[r²SCAN] rhombohedral InTlS2 (No. 166): net magnetic moment μ = 0.00 μ_B/atom
[HSE06] CuZn4AlS6 (C222): net magnetic moment μ = 0.00 μ_B/atom
[r²SCAN] trigonal Ti8Hg4N7 (No. 164): net magnetic moment μ = 0.00 μ_B/atom
[r2SCAN+rVV10] PdIn2I8 (C2/m): net magnetic moment μ = 0.00 μ_B/atom
[r²SCAN] Ti6GaC5Sb (P-3m1): net magnetic moment μ = 0.00 μ_B/atom
[PBEsol] orthorhombic BiAgCuY5 (No. 69): net magnetic moment μ = 0.00 μ_B/atom
[r²SCAN] MnFe4Si3 (Im-3m): net magnetic moment μ = 0.38 μ_B/atom; vs expt.: MnFe4Si3 (alloy, P63/mcm): saturation moment per atom = 0.9523 μB (20 K, vibrating-sample magnetometry)
[r²SCAN] monoclinic AlAu6Se2 (No. 11): net magnetic moment μ = 0.00 μ_B/atom
[r2SCANh] triclinic Sn5Zn5MnSiSb3As9 (No. 1): net magnetic moment μ = 0.00 μ_B/atom
[r²SCAN] trigonal PbSi23 (No. 156): net magnetic moment μ = 0.00 μ_B/atom
[r2SCAN+rVV10] triclinic ScBiO4 (No. 2): net magnetic moment μ = 0.00 μ_B/atom
[r²SCAN] monoclinic TiGa5Sc3ZnO15 (No. 12): net magnetic moment μ = 0.00 μ_B/atom
[r²SCAN] monoclinic Ti2Ge3Si (No. 5): net magnetic moment μ = 0.00 μ_B/atom
[r2SCAN+U] cubic FeLiRb2F6 (No. 225): net magnetic moment μ = 0.00 μ_B/atom
[r²SCAN] Sc3Zr5N8 (R-3m): net magnetic moment μ = 0.00 μ_B/atom
[r2SCAN+rVV10] tetragonal Zn5S3F4 (No. 115): net magnetic moment μ = 0.00 μ_B/atom
[r²SCAN] monoclinic Al2HgMg2Se6 (No. 5): net magnetic moment μ = 0.00 μ_B/atom
[r2SCAN+rVV10] trigonal AlGa2Pt2 (No. 156): net magnetic moment μ = 0.00 μ_B/atom
[r²SCAN] rhombohedral Mg2BaLi2SiTe2 (No. 166): net magnetic moment μ = 0.00 μ_B/atom
[r²SCAN] Th2ScC2As (P63/mmc): net magnetic moment μ = 0.00 μ_B/atom
[PBEsol] orthorhombic HgAg (No. 51): net magnetic moment μ = 0.00 μ_B/atom
[r2SCAN+rVV10] monoclinic Zn2Ni3Ta2Cs4As7 (No. 6): net magnetic moment μ = 0.00 μ_B/atom
[HSE06] monoclinic Zn2NH2F3 (No. 4): net magnetic moment μ = 0.00 μ_B/atom
[r²SCAN] half-Heusler CoHfAs: net magnetic moment μ = 0.00 μ_B/atom
[r²SCAN] rhombohedral CoS (No. 160): net magnetic moment μ = 0.00 μ_B/atom
[r2SCAN+rVV10] monoclinic Zn10CdMg9O20 (No. 6): net magnetic moment μ = 0.00 μ_B/atom
[HSE06] rhombohedral SnCa3SrSi (No. 166): net magnetic moment μ = 0.00 μ_B/atom
[HSEsol] tetragonal SnTeO4F2 (No. 113): net magnetic moment μ = 0.00 μ_B/atom
[r²SCAN] hexagonal Li3As (No. 194): net magnetic moment μ = 0.00 μ_B/atom
[r²SCAN] orthorhombic AcY2Se4 (No. 63): net magnetic moment μ = 0.00 μ_B/atom
[r2SCAN+rVV10] La3Mg2Si3 (P63/mcm): net magnetic moment μ = 0.00 μ_B/atom
[r²SCAN] monoclinic In31IrSb32 (No. 8): net magnetic moment μ = 0.00 μ_B/atom